Computed values

[HSE06@PBE] YGaO₃(001) slab (space group C2/m), t_film = 18.1 Å: theoretical smallest direct gap = 3.255 eV
[GGA-PBEsol] GeSi₅(100) slab (space group Imm2), 7.8 Å slab, dangling bonds saturated with H: theoretical smallest direct gap = 1.080 eV
[LDA] GaAl₂As₃(010) slab (space group Imm2), t_film = 6.1 Å: theoretical smallest direct gap = 0.717 eV
[WC] Cu2O (space group Pn-3m): theoretical smallest direct gap = 0.516 eV [measured: band gap = 2.2 eV (cuprite)]
[PBEsol+D3(BJ)] HP3-SiS₂(110) slab, t_film = 12.0 Å: theoretical smallest direct gap = 2.457 eV
[GGA-PBEsol] TiSiO₄ (space group Cmmm): theoretical smallest direct gap = 1.046 eV
[HSE06@PBE] GaAlO₃(112̄0) slab (space group R3̄), t_film = 9.9 Å: theoretical smallest direct gap = 3.878 eV [measured: GaAlO3 (alloy, R-3c): band gap = 6.45 eV (film, XPS energy-loss onset)]
[GGA-PBE] double perovskite MgLa₂TiO₆(010) slab, t_film = 5.7 Å: theoretical smallest direct gap = 3.356 eV
[rev-vdW-DF2] CuNbO3 (space group R-3c), (11-20) surface, 10.3 Å film: theoretical smallest direct gap = 0.927 eV [measured: bulk CuNbO3 (C2/m): smallest direct gap = 2.09 eV (powder, diffuse reflectance)]
[HSE06@PBE] Cd₃STe₂(100) slab (space group I4̄m2), t_film = 4.5 Å: theoretical smallest direct gap = 2.321 eV
[GGA-PBEsol] InGaN2 (space group Pmc21), (010) surface, 11.7 Å film: theoretical smallest direct gap = 0.525 eV [measured: In0.5Ga0.5N (alloy, wurtzite, P63mc): band gap = 1.75 eV (film, 295 K, optical absorption)]
[HSE06@PBE] CdZnS₂ (space group P3m1): theoretical smallest direct gap = 2.352 eV
[HSE06@PBE] zinc blende InP(110) slab, t_film = 8.4 Å: theoretical smallest direct gap = 1.826 eV [measured: bulk InP (sphalerite, F-43m): band gap = 1.3 eV]
[HSE06@PBE] SnPb2S3 (space group I4/mmm), (110) surface, 6.0 Å film: theoretical smallest direct gap = 1.994 eV
[LAK] SnSiO₄(100) slab (space group P4̄2₁m), t_film = 6.8 Å: theoretical smallest direct gap = 2.890 eV
[GGA-PBEsol] SnGeO₄(010) slab (space group Cmmm), t_film = 10.0 Å: theoretical smallest direct gap = 0.848 eV
[HSE06] Ga₄AlP₅ (space group R3m): theoretical smallest direct gap = 2.714 eV
[HSE06@PBE] HfSSe (space group Cm), ultrathin sheet, 1-layer: theoretical smallest direct gap = 1.709 eV
[GGA-PBE] Ga₃PAsSb(100) slab (space group Imm2), t_film = 10.1 Å: theoretical smallest direct gap = 0.564 eV
[TPSS] B4 MgO: theoretical smallest direct gap = 3.459 eV [measured: MgO (Fm-3m): band gap = 7.83 eV]
[GGA-PBE] Pb₄SnSe₅(112̄0) slab (space group R3̄m), t_film = 4.3 Å: theoretical smallest direct gap = 1.394 eV
[HSE06@PBE] Al₃P₂As(100) slab (space group Imm2), t_film = 11.8 Å: theoretical smallest direct gap = 2.129 eV
[GLLB-SC] Hf₃ZrS₈ (space group P3̄m1), ultrathin sheet, 1-layer: theoretical smallest direct gap = 2.285 eV
[GGA-PBE] Ga₂AlAsSb₂(112̄0) slab (space group P3m1), t_film = 8.5 Å: theoretical smallest direct gap = 1.077 eV